First-principles data

When Cd2AlO4 in I4/mmm is calculated with vdW-DF (remark: doubtful: it includes the strain energy of another functional's geometry), the formation energy from the elements is -1.65 eV/atom.

We ran PBEsol on Ca4Mn3Zn in Pmm2 and found that its total magnetic moment per atom is 1.27 μ_B/atom.

We ran PBEsol on CsICl6 in R-3, rhombohedral ((0001)-plane biaxial strain: -3%) and found that its harmonic mean of the directional hole effective masses is 3.419 m0, its median optical transition energy is 4.350 eV, its E_strain is 6.301 meV/atom and its average in-plane stress (tensile positive) is -0.821 GPa.

We ran rVV10 on C12H10P2Te2 in P1, triclinic (at 2 GPa) and found that its first-shell Te bond distance (max.) is 2.141 angstrom and its volume strain εV is -10.65 %.

We ran r²SCAN on Y3Ru2Zn4 in C2/m, monoclinic and found that its unit-cell edge length a is 10.85 angstrom, its lattice constant b is 4.136 angstrom, its unit cell dimension c is 8.606 angstrom, its ρ is 6.942 g/cm3, its mean NN distance is 2.665 angstrom and its β (conventional cell) is 115.1 °.

When Cd5S3Se2 in Cm, monoclinic is calculated with PBEsol, the harmonic mean of the directional hole effective masses is 0.226 m0.

When Cu3Au-type Mn3Ge is calculated with LAK, the electronic DOS in a window of about ±0.2 eV centered on the Fermi energy is 0.783 states/eV per atom, the avg. Fermi velocity vF is 3.168 10⁵ m/s, the spin polarization P close to the Fermi level is -23.21 % and the largest atomic spin magnetic moment is 3.326 Bohr magnetons. Measurements on it find an ordered moment of 0.87 μB (powder, for Mn, saturation magnetisation per Mn).

When PbSn4HgSe6 in P2/m, monoclinic ((010)-plane biaxial strain: +2%) is calculated with HSE06, the calculated E_gap is 0.00 eV.

We ran r2SCAN+D4 on Kr in Fm-3m, cubic (at 4.5 GPa) and found that its volume per atom is 31.6 A^3/atom.

When NaBrF2 in R-3m, rhombohedral is calculated with RPA@r2SCAN (remark: doubtful: it includes the strain energy of another functional's geometry), the formation energy from the elements is -1.82 eV/atom.

We ran evGW0@r2SCAN on MgAgAlSe3 in Cm, monoclinic (-3% [010] uniaxial strain) and found that its calculated E_gap is 2.29 eV.

When Pb4HgTe5 in I4/mmm, tetragonal ((001)-plane biaxial strain: +2%) is calculated with r²SCAN (remark: doubtful: the average over energy may be far from the value at the Fermi level itself, and can even change the other way), the electronic DOS in a window of about ±0.2 eV centered on the Fermi energy is 0.165 states/eV per atom.

When Sr2BiTaO6 in C2/m, monoclinic is calculated with PBEsol, the electron band mass is 0.48 m0.

When Ba2CuFeO3S in P4/nmm, tetragonal (using the Sr2CuFeO3S cell parameters) is calculated with PBEsol, the total magnetic moment per atom is 0.53 μ_B/atom.

When N-Nb2O5 in C2/m is calculated with SCAN+rVV10 (remark: doubtful: it includes the strain energy of another functional's geometry), the formation energy from the elements is -2.99 eV/atom. In experiments on Nb2O5 (phase not stated), the formation enthalpy is -1901 kJ/mol (298 K).

When BaLaAgSe3 in P2_1/m, monoclinic is calculated with WC (remark: doubtful: it includes the strain energy of another functional's geometry), the formation energy from the elements is -1.58 eV/atom.

We ran LDA on MoSn3S6Se2 in C2/m, monoclinic (at 2 GPa) and found that its electronic DOS in a window of about ±0.4 eV centered on the Fermi energy is 0.539 states/eV per atom.

We ran LDA on NaIn2Br3 in C2/m, monoclinic (ordered, space group C2, 50% unlike pairs) (remark: doubtful) and found that its electron band mass is 0.41 m0.

When Mg2ScAs2 in P-3m1, trigonal ((10-10)-plane biaxial strain: -3%) is calculated with r2SCAN+D3(BJ), the volume per atom is 19.7 A^3/atom.

We ran PET-OMAD-S (machine-learned potential) on Ca2Ir2Pb in Immm (remark: without LO-TO splitting) and found that its maximum zone-center phonon frequency (no LO-TO splitting) is 203 cm⁻¹.

We ran rev-vdW-DF2 on KSbCl4 in C2/m and found that its calculated minimum vertical band gap is 2.056 eV.

When K7In5Sb4O16 in P2, monoclinic is calculated with PBEsol, the formation energy from the elements is -1.34 eV/atom.

When Pd6Se in R-3m (+2% uniaxial strain along [1-100], other dimensions held) is calculated with PBEsol, the E_strain is 4.004 meV/atom and the uniaxial stress (+ tensile, − compressive) is 4.652 GPa.

We ran r²SCAN on Rb2AgCrI6 in P-3m1, trigonal (AFM, alternating (10-11) planes) and found that its volume per atom is 40.5 A^3/atom.

We ran HSE06 on BaPd3Ni2 in P6/mmm, hexagonal and found that its calculated E_gap is 0.00 eV.

When SiH4 in C2/c is calculated with LDA (remark: doubtful: it relaxed to a cell whose proportions differ from the given one's by over 8%), the volume per atom is 10.3 A^3/atom.

We ran PET-OMat-S (machine-learned potential) on Nb5MoMn4 in P4/mmm, tetragonal and found that its incompressibility is 207 GPa.

We ran WC on Au3TeSe3Br in R3m, rhombohedral and found that its calculated E_gap is 0.55 eV.

When In2O3 in C2/m, monoclinic ((001)-plane biaxial strain: +1.5%) is calculated with MACE-MPA-0 (machine-learned potential), the volume per atom is 12.9 A^3/atom. In experiments on unstrained In2O3 (R-3c), the volume is 12.61 Å³/atom (diffraction).

When ScNiGa in P-62m, hexagonal is calculated with r²SCAN, the volume per atom is 15.4 A^3/atom.

We ran MACE-MPA-0 (machine-learned potential) on Rh5Ni3 in I-4m2, tetragonal and found that its lowest Γ-point phonon frequency excluding acoustic modes (imaginary reported as negative) is 119.1 cm⁻¹.

When ZrVCu2Ge4 in P4mm, tetragonal is calculated with r²SCAN, the formation energy from the elements is -0.29 eV/atom.